Simulation summary

[HSE06@PBE] Cd₂HgS₂Se (Cm): calculated Eg^dir = 1.148 eV
[LDA] In₂AlP₂Sb (Imm2), (010) face, film 8.6 angstroms in thickness: VBM depth below vacuum = 4.79 eV
[PBEsol] Zr₃Cl₄F₂, isolated sheet (remark: doubtful: the cell and its end members may not have kept one structure): mixing energy relative to isostructural ZrCl₂ and ZrF₂ sheets = 3.703 meV atom⁻¹
[PBE+D3(BJ)] BiSbSeS₂ (R3m): mass per unit volume = 6.197 g cm⁻³, ⟨dNN⟩ = 2.790 Å, unit-cell edge length a = 3.996 Å, c-axis lattice parameter = 27.54 Å, average distance between S and its 3 nearest neighbours = 2.821 Å, average distance between Se and its 3 nearest neighbours = 2.786 Å
[vdW-DF-C09] MnP-type nickel monosilicide, (001) face, film 13.7 angstroms in thickness: electronic DOS in a window of about ±0.2 eV centered on the Fermi energy = 0.374 states/eV per atom
[PBEsol] Rb3Cr2Cl9 (P63/mmc), Ta substituting for Cr, 1 in 4 (remark: doubtful): substitution energy E_sub = 0.03 eV
[SCAN] In₃P₂As (P3m1), substitutional Cd on the In site (Cd_In) (next to 3 As and 1 P), on 1 of 12 sublattice sites (remark: doubtful): total spin moment per cell = 0.467 Bohr magnetons, maximum site-projected spin moment = 0.067 Bohr magnetons
[PBEsol] Ge₃Sn₃N₈ (C2), neutral vacancy on the N sublattice (V_N) (site 3 of 4), 28-atom host supercell, chemical potentials taken from the elemental phases: defect formation energy = 1.79 eV
[PBE] Sr5Al9 (R-3m): unit-cell edge length a = 5.866 Å, c-axis lattice parameter = 35.72 Å; vs experimental value: a = 5.881, c = 35.71 Å (diffraction)
[PBE] Ge₄Te₃Se (R3m): mass per unit volume = 5.742 g cm⁻³, ⟨dNN⟩ = 2.741 Å, unit-cell edge length a = 8.347 Å, c-axis lattice parameter = 10.81 Å, average distance between Te and its 3 nearest neighbours = 2.867 Å, average distance between Se and its 3 nearest neighbours = 2.639 Å
[PET-MAD-S 1.6 (machine-learned potential)] YScInN₃ (Amm2): modulus of rigidity (Hill average) = 60.68 GPa, Hill Young's modulus EH = 159.6 GPa, highest Gamma-point phonon wavenumber of the calculated cell = 584.5 1/cm, mixing energy relative to YSc₂N₃ and YIn₂N₃ in the Cmcm structure = 0.921 meV atom⁻¹
[r2SCAN] Ag₆AsPS₈ (Pm) (remark: doubtful: it includes the strain energy of another functional's geometry): formation energy from the elements = -0.21 eV/atom